Simulation summary

| Formula | Space group | Case | Functional | Remark | Top optical phonon [cm-1] | measured |
|---|---|---|---|---|---|---|
| BiSbOS2 | P4/nmm | +3% biaxial strain in the (001) plane | r2SCAN+D3(BJ) | without LO-TO splitting | 478 | - |
| VMoSi2C4 | P3m1 | - | HSE06 | without LO-TO splitting | 847 | - |
| Li₂BaTiO₄ | I-42m | -0.75% uniaxial strain parallel to [001] | PBEsol | without LO-TO splitting | 713 | - |
| InGaAl₄P₂Bi₄ | Cm | - | PBEsol | without LO-TO splitting | 416 | - |
| Na₂YKI₅Br | P1 | fixed Na₂YAgI₅Br cell | PBEsol | without LO-TO splitting | 192 | - |
| ScPb | Cmcm | - | HSE06 | without LO-TO splitting | 208 | - |
| zinc-blende CdS | F-43m | +1% biaxial strain in the (110) plane | r2SCAN | without LO-TO splitting | 227 | CdS (F-43m): highest zone-centre phonon = 246 cm⁻¹ (film, 4.1 nm, 100 K, in situ resonant Raman) |
| CrB-type ScSi | - | - | HISS | without LO-TO splitting | 413 | - |
| TlGaSSe | R3m | - | r2SCAN+D3(BJ) | without LO-TO splitting | 292 | - |
| Ni₂CuGa | P4/mmm | - | PET-OMat-S (machine-learned potential) | without LO-TO splitting | 267 | - |
| BaSiF₆ | Fm-3m | (001) plane strained biaxially by +3% | r2SCAN+D3(BJ) | without LO-TO splitting | 710 | - |
| tetragonal SrHfO3 | I4/mcm | +3% biaxial strain in the (001) plane, other dimensions held | PBEsol | without LO-TO splitting | 779 | - |
| SnGe₅ | P3m1 | at p = 3 GPa | PBEsol | without LO-TO splitting | 287 | - |
| SrIr₂P₂ | P3₂21 | - | PBEsol | without LO-TO splitting | 500 | - |
| AgAlSnS₄ | I-4 | under biaxial strain of +1.6% in the (001) plane, other dimensions fixed | PBEsol | without LO-TO splitting | 434 | - |
| Pb₂CdSSe₂ | I4mm | - | MACE-MPA-0 (machine-learned potential) | without LO-TO splitting | 179 | - |